compound & symmetry & case & experimental value & theory & remark & result \\
\hline
ZrTa$_{2}$TiSi$_{2}$ & Cm, #8 & - & - & r2SCAN & - & volume per atom 16.6 Å3/atom \\
Ni$_{2}$Al & I4/mcm, #140 & at a pressure of 8 GPa & - & CHGNet 0.3.0 (machine-learned potential) & - & volume per atom 11.8 Å3/atom \\
KGaS$_{3}$ & Cmc2$_{1}$, #36 & - & - & BEEF-vdW & - & direction-averaged hole mass m$_{h}$ (harmonic mean) 1.624 m_e \\
Hf$_{3}$NbCN$_{3}$ & I4mm, #107 & - & - & PBEsol & - & elastic constant C$_{33}$ 575.6 GPa; elastic constant C$_{44}$ 146.1 GPa; ν$_{VRH}$ 0.233; polycrystalline P-wave velocity 6.487 km s⁻¹; isotropic aggregate V$_{S}$ 3.828 km s⁻¹; Θ$_{D}$ (elastic) 561.1 K \\
Pb$_{2}$Fe$_{2}$OS$_{2}$F$_{2}$ & I4/mmm, #139 & (001)-plane biaxial strain: -3%, cell clamped out of plane & - & PBEsol+DMFT & - & largest lasting magnetic moment of any d shell in the paramagnetic regime 3.734 μB; largest unscreened (instantaneous) d-shell local moment 3.774 μB \\
SrPb$_{3}$Te$_{4}$ & Cmmm, #65 & - & - & PET-OMat-S (machine-learned potential) & - & bulk modulus B$_{0}$ 36 GPa \\
Zr$_{3}$V$_{3}$C$_{2}$N$_{4}$ & P3m1, #156 & - & - & r²SCAN+SOC & doubtful: it includes the strain energy of another functional's geometry & ΔH$_{f}$ -1.24 eV per atom \\
Ti$_{5}$VC$_{3}$ & P31m, #157 & - & - & TPSS & - & calculated energy gap 0.00 eV \\
PdInSb & Fmmm, #69 & - & - & PBEsol & without LO-TO splitting & highest Γ-point phonon frequency 179 cm-1 \\
SrO$_{2}$ & Cmcm, #63 & under uniaxial strain of -2% in the [100] direction & unstrained SrO2 (I4/mmm): volume 13.76 Å³/atom (diffraction) & SevenNet-l3i5 (machine-learned potential) & - & volume per atom 17.5 Å3/atom \\
Mn4Pd4Ge & I4/mmm & - & - & PBEsol+SOC & not the ground state & density of states N(E) averaged over approximately E$_{F}$ ± 0.2 eV 0.736 states/eV per atom; maximum spin magnetic moment on a single atom 3.697 μB; maximum absolute site-resolved orbital moment m$_{orb}$ 0.023 μB \\
Ga2SSe2 & Imm2 & -1% biaxial strain in the (001) plane & - & M06 & - & calculated E$_{g}$^dir 3.102 eV \\
CdHg$_{3}$Te$_{4}$ & I$\bar{4}$2m, #121 & +6.75% [001]/[110] shear strain & - & r2SCAN & - & average distance from each atom to its closest neighbor 2.832 angstrom; shortest Cd–neighbor distance in the first coordination shell 2.824 angstrom; first-shell Cd bond distance (max.) 2.862 angstrom \\
Mg$_{2}$HgZnTe$_{4}$ & Pmm2, #25 & - & - & PBEsol & - & volume per atom 32.2 Å3/atom \\
Cd$_{2}$Hg$_{3}$Te$_{5}$ & R3m, #160 & - & - & SevenNet-l3i5 (machine-learned potential) & - & elastic constant C$_{44}$ 10.40 GPa; ν$_{VRH}$ 0.343; polycrystalline P-wave velocity 2.749 km s⁻¹; isotropic aggregate V$_{S}$ 1.344 km s⁻¹; Θ$_{D}$ (elastic) 135.2 K \\
Ir$_{4}$Fe & R$\bar{3}$m, #166 & - & - & AM05 & - & density of states N(E) averaged over approximately E$_{F}$ ± 0.2 eV 1.024 states/eV per atom; DOS spin polarization near E$_{F}$ -7.07 %; maximum spin magnetic moment on a single atom 2.522 μB \\